Computed values

| Compound | Space group | Case | Functional | Remark | Highest zone-center phonon frequency [cm-1] | expt. |
|---|---|---|---|---|---|---|
| LaRhGe3 | I4mm | - | r2SCAN | without LO-TO splitting | 255 | highest zone-centre phonon = 267.1 cm⁻¹ (body-centred tetragonal, non-centrosymmetric, single crystal, 10 K, Raman scattering) |
| In5AlP5As | P3m1 | - | PBEsol | without LO-TO splitting | 430 | - |
| Ti$_2$CoGa | F$\bar{4}$3m | - | r2SCAN | doubtful; without LO-TO splitting | 286 | - |
| V$_3$C$_2$N | Immm | +0.5% biaxial strain parallel to (001) | GFN1-xTB (tight binding) | without LO-TO splitting | 510 | - |
| Zr$_3$Ti$_3$Ge$_2$As | P$\bar{6}$2m | +1% biaxial strain parallel to (0001) | PBEsol | without LO-TO splitting | 308 | - |
| In$_4$N$_2$PAs | I$\bar{4}$ | - | vdW-DF2 | without LO-TO splitting | 424 | - |
| NiAs-type barium oxide | P6$_3$/mmc | +2.4% axial strain in the [1$\bar{1}$00] direction | SG4 | without LO-TO splitting | 422 | unstrained BaO (Fm-3m): highest zone-centre phonon = 146 cm⁻¹ (infrared TO mode) |
| CS$_{14}$ | R$\bar{3}$m | - | SevenNet-0+D3(BJ) (machine-learned potential) | without LO-TO splitting | 1402 | - |